First-principles data

formula; space group; case; functional; remark; result; lab value
aluminum tetraoxycarbide; Cmc2₁; -; PBEsol; -; mean atomic volume 12 Å3/atom; volume = 12.46 Å³/atom (diffraction)
Mo1 Nb2 O8; Cmm2; -1.2% [010] uniaxial strain; PBEsol; -; "strain energy Es 1.837 meV per atom; uniaxial normal stress (compression negative) -3.406 GPa"; -
Al4 Ga3 In1 N8; P3m1; P = 12 GPa; PBEsol; -; mean atomic volume 11 Å3/atom; -
K4 Mg2 Si1 Sn1; Amm2; -; PET-OMat-S (machine-learned potential); -; formation energy from the elements -0.1 eV/atom; -
C₆H₇NSe₃; P2₁/m; -; rVV10; -; calculated E_gap 0.6 eV; -
Mg2 Se5 Te1 Zn4; Cm; biaxially strained by +1% in the (100) plane; GW (G0W0 from r²SCAN); -; calculated E_gap 2.4 eV; -
Ga2 Ir3 Ni1; P3̄m1; -; BEEF-vdW; -; formation energy from the elements -0.3 eV/atom; -
Ba2 La1 Nb1 O6; C2/m; -; HSE06; -; calculated smallest valence-to-conduction band gap at the same k-point 4.729 eV; -
LiAgC2; P-6m2; -; HSE12; -; calculated E_gap 2.8 eV; -
calcium tellurate; I4₁/a; -; SevenNet-l3i5 (machine-learned potential); -; mean atomic volume 14 Å3/atom; CaTeO4 (Pna21): volume = 16.87 Å³/atom (293 K, diffraction)
CsRb3Pb2Sn2; Pm; -; PET-OMAD-S (machine-learned potential); without LO-TO splitting; top zone-centre optical mode 164 cm⁻¹; -
magnesium indium sulfide; P6₃mc; -1% [11̄00] uniaxial strain; rev-vdW-DF2; -; "strain energy Es 0.418 meV per atom; uniaxial normal stress (compression negative) -0.527 GPa"; -
Au2 Sn1; Fm3̄m; -; AM05; -; "D(E) averaged from about 0.2 eV below to about 0.2 eV above EF 0.363 states/eV per atom; mean Fermi velocity ⟨vF⟩ 11.93 10⁵ m/s"; -
Co1 Pt4 Si1; Cmmm; -; PBEsol; -; formation energy from the elements -0.3 eV/atom; -
β-calcium nitride; -; -; PET-MAD-S 1.6 (machine-learned potential); -; bulk modulus B0 75 GPa; -
In1 Pb3 Pd2; Fmm2; -; HSE06; -; "D(E) averaged from about 0.2 eV below to about 0.2 eV above EF 0.339 states/eV per atom; G_Hill 22.82 GPa; E_VRH 62.05 GPa; Poisson's ratio from the Hill-averaged bulk and shear moduli 0.359; polycrystalline P-wave velocity 2.997 km s⁻¹; polycrystalline transverse sound velocity 1.404 km s⁻¹"; -
Al3 Hf3 Pd1 Rh2; P6̄2m; -; MS-B86bl; -; formation energy from the elements -0.9 eV/atom; -
Co4 Ir1 Zr1; F4̄3m; -; PET-OMat-S (machine-learned potential); -; mean atomic volume 13 Å3/atom; -
scheelite calcium tungstate; -; biaxially strained by +2% in the (100) plane; PBEsol; doubtful; hole eff. mass (directional harmonic avg.) 2.020 m0; -
Mg1 Pt4 Ti3; R3̄m; -; r²SCAN; -; mean atomic volume 16 Å3/atom; -
Br2 C1 Se4; Pna2₁; P = 1.5 GPa; HSE06+D3(BJ); -; calculated E_gap 2.0 eV; -
GeSiC3; Imm2; at 5 GPa; GFN1-xTB (tight binding); -; D(E) averaged from about 0.2 eV below to about 0.2 eV above EF 0.063 states/eV per atom; -
manganese hexafluorozirconate; R3̄; -; PBEsol; -; formation energy from the elements -3.2 eV/atom; -
Ge3 Si1; Pmma; -; r²SCAN0; -; calculated E_gap 1.6 eV; -
In3 S4; P4̄3m; -; OFR2; -; mean atomic volume 27 Å3/atom; In3 S4 (Fd-3m): volume = 22.02 Å³/atom (diffraction)
EuCu4P3; P4/mmm; -; PBEsol; -; "polycrystalline transverse sound velocity 2.894 km s⁻¹; elastic Debye temperature θD 394.6 K"; -
Ca1 Fe4 La1 Pb4; P4/mmm; -; r²SCAN; -; magnetization M 1.2 μB/atom; -
Cd1 S3 Zn2; Cmc2₁; -; HSE06; -; mean atomic volume 22 Å3/atom; -
Hg4 Se1 Sn1 Te4; I4/mmm; -; PBEsol; -; formation energy from the elements -0.1 eV/atom; -
In2 Lu6 Pt1; P6̄2m; -; PBEsol; -; calculated E_gap 0.0 eV; -
Co2 Ru3; I4/mmm; uniaxial strain ∥ [001]: +2.4%, transverse dimensions constant; PBEsol; -; "D(E) averaged from about 0.2 eV below to about 0.2 eV above EF 1.344 states/eV per atom; spin polarisation near the Fermi level -7.25 %; largest on-site spin moment 1.266 μB; MAE (positive for easy axis) -0.018 meV per atom; magneto-crystalline anisotropy energy (MAE) per volume (positive values favour an easy axis) -0.227 MJ/m³; orbital magnetic moment μL of the most magnetic species 0.055 μB"; -
Br2 Cr2 O1 S1; Pmmn; P = 1.5 GPa; GW (G0W0 from r²SCAN); -; calculated E_gap 2.1 eV; -